Computed values

compound & symmetry & functional & result & experiment \\
\hline
NaBiS$_2$ (sodium bismuth sulfide) & C2/c & HSE06 & calculated lowest direct bandgap 1.34 eV & NaBiS2 (alloy, Fm-3m): band gap = 1.4 eV (nanostructure, optical absorption) \\
Pt$_7$Ga$_3$ & Pmc2$_1$ & PBE & magnetic moment per atom 0.0 μB per atom & - \\
La$_4$CoCd & F$\bar{4}$3m & r2SCAN & magnetic moment per atom 0.0 μB per atom & - \\
KCrCl3 & Pnma & r2SCAN+rVV10 & E$_f$ -1.8 eV/atom & KCrCl3 (phase not stated): formation enthalpy = -203.7 kcal/mol \\